Within MACE-MPA-0 (machine-learned potential), lanthanum indium oxide (space group R-3c) is found to have a mean atomic volume of 14.4 Å^3/atom. In experiments on LaInO3 (Pnma), the volume is 13.97 Å³/atom (295 K, diffraction).
sodium lanthanum titanate (space group I-42m) was studied in PBE, where its mean atomic volume equals 11.8 Å^3/atom.
CuIn (space group R-3m) (at 10 GPa) was studied in PBE, where its mean atomic volume equals 16.6 Å^3/atom.
Within MACE-MPA-0 (machine-learned potential), Al5P3As2 (space group R3m) is found to have a mean atomic volume of 21.7 Å^3/atom.
bcc wolfram was studied in PBE, where its mean atomic volume equals 16.1 Å^3/atom. When it is measured, the volume is 15.85 Å³/atom (diffraction).
In₄TeSeS₂ (space group P3m1) (+1.5% equibiaxial strain in (0001)) was studied in PBE+D3(BJ), where its mean atomic volume equals 29.9 Å^3/atom.
β-TaNO (space group P21/c) (+1% uniaxial strain along [100]) was studied in SevenNet-l3i5 (machine-learned potential), where its mean atomic volume equals 11.0 Å^3/atom. Measurements on unstrained TaNO (P21/c) find a volume of 10.66 Å³/atom (diffraction).
Within PET-OMat-S (machine-learned potential), NiCu₄ (space group R-3m) is found to have a mean atomic volume of 11.5 Å^3/atom.
Within PET-OMat-S (machine-learned potential), FeCo₂Ni (space group P4/mmm) is found to have a mean atomic volume of 11.0 Å^3/atom.
Within PBE, Bi₂PbSnO₆ (space group R-3) is found to have a mean atomic volume of 17.1 Å^3/atom.
Within rev-vdW-DF2, CuSn₅O₆ (space group P4mm) is found to have a mean atomic volume of 17.1 Å^3/atom.
Within LDA, AuInSn (space group Cm) (+1% equibiaxial strain in (001)) is found to have a mean atomic volume of 23.4 Å^3/atom.
ordered Ge₀.₇₅Sn₀.₂₅ (space group P6₃mc) was studied in LDA, where its mean atomic volume equals 25.0 Å^3/atom.
Within PBE, CuAlCr4S8 (space group F-43m) (-0.75% biaxial strain in the (001) plane) is found to have a mean atomic volume of 17.5 Å^3/atom.
Within PBE+D3(BJ), ordered InAs₀.₂₅Sb₀.₇₅ (space group Amm2) is found to have a mean atomic volume of 33.7 Å^3/atom.
Within PBE, CaHgSn2 (space group P4/mmm) is found to have a mean atomic volume of 26.5 Å^3/atom.
La₂MoO₆ (space group I-42m) was studied in PBEsol, where its mean atomic volume equals 16.2 Å^3/atom. Experimentally, it has a volume of 14.85 Å³/atom (diffraction).
Within PET-OMat-S+D3(BJ) (machine-learned potential), orthorhombic perovskite barium plumbate (uniaxial [100] strain of -1%) is found to have a mean atomic volume of 16.1 Å^3/atom. In the lab, unstrained BaPbO3 (Imma) shows a volume of 15.44 Å³/atom (diffraction).
ordered NbS₁.₂₅Se₀.₇₅ (space group P3m1) was studied in GFN1-xTB (tight binding), where its mean atomic volume equals 16.5 Å^3/atom.
Within MACE-MPA-0 (machine-learned potential), BeCdNCl (space group P3m1) (at 5 GPa) is found to have a mean atomic volume of 15.9 Å^3/atom.
Within MACE-MPA-0 (machine-learned potential), cubic SrRuO3 (space group Pm-3m) is found to have a mean atomic volume of 12.6 Å^3/atom. In the lab, SrRuO3 (Pnma) shows a volume of 12.08 Å³/atom (diffraction).
ZrCo₂ (space group Fd-3m) was studied in r2SCAN, where its mean atomic volume equals 13.3 Å^3/atom. Measurements on ZrCo2 (Fd-3m) find a volume of 13.89 Å³/atom (diffraction).
K₃TeF (space group Pm-3m) was studied in PBE+D3 (remark: doubtful), where its mean atomic volume equals 28.9 Å^3/atom.
Within PBEsol, CoZnS2 (space group Cm) is found to have a mean atomic volume of 17.5 Å^3/atom.